## InBiS2 (C2/m)
TPSS results
electronic DOS in a window of about ±0.2 eV centered on the Fermi energy: 0.147 states/eV per atom

## Sc8ZrC6 (R-3), at 1.5 GPa
TASK results
electronic DOS in a window of about ±0.4 eV centered on the Fermi energy: 0.340 states/eV per atom

## NbAg7 (Fm-3m)
HSE06 results
enthalpy of formation: 0.4 eV atom⁻¹

## MgHgGe2P4 (I-4), +2.4% uniaxial strain along [001]
PBEsol results
strong-absorption onset (α = 10 μm⁻¹): 1.753 eV
optical reflectivity at a wavelength of 589 nm: 45.45 %
optical constant n at 589 nm: 4.353
extinction coefficient at 589 nm: 1.806
optical constant n at 193 nm: 1.443
extinction coefficient at 193 nm: 2.444

## C18H8N4O2 (C2/m), -2% uniaxial strain along [100]
HSE06+D3(BJ) results
theoretical E_g: 2.8 eV

## Hf2ZrPd4Ge2Si2 (Immm)
r²SCAN results
θ_D^el: 386.9 K

## LiYO2 (P4/nmm), on the lattice of LiBiO2
r2SCAN+D3(BJ) results
remark: doubtful
reciprocal of the direction-averaged inverse hole effective mass: 3.155 m_e

## Ta3Sc2S6 (R32)
PBEsol results
electronic DOS in a window of about ±0.4 eV centered on the Fermi energy: 0.606 states/eV per atom

## Ru4IrCo (P3m1), -2.4% uniaxial strain along [11-20]
PBEsol+SOC results
electronic DOS in a window of about ±0.2 eV centered on the Fermi energy: 0.892 states/eV per atom
highest spin magnetic moment among all atomic sites: 1.222 Bohr magnetons
largest magnitude of the atomic orbital moment μ_L: 0.056 Bohr magnetons

## InAlPBi (P3m1)
WC results
mean atomic volume: 28 Å³ per atom

## Ga4TeSe5 (C2)
PBEsol results
mean distance between the gallium site and the 6 closest atoms: 2.643 Å

## CaPbSn2Te4 (Imma), Imma order with 62% unlike pairs
PBEsol results
enthalpy of formation: -0.6 eV atom⁻¹

## BiNbO4 (I41/amd)
PBEsol results
remark: without LO-TO splitting
highest Γ-point phonon frequency: 866 cm^-1
measured: BiNbO4 (Pnna): highest zone-centre phonon 894 cm⁻¹ (powder, Raman scattering at room temperature)

## Sn4GeTe5 (I4), +2% biaxial strain in the (001) plane
HSE06 results
theoretical lowest direct bandgap: 0.841 eV

## Y3Sc3Al2N8 (R3m)
LDA results
remark: doubtful: the gap is so narrow that the bands may be crossed or inverted
theoretical lowest direct bandgap: 0.737 eV

## rutile TiO2 (P42/mnm)
r²SCAN results
lattice parameter a: 4.597 Å
c: 2.954 Å
ρ: 4.250 g/cc
average distance from each atom to its closest neighbor: 1.948 Å
measured: a = 4.59, c = 2.96 Å (powder, X-ray diffraction), density 4.245 g/cm³ (rutile)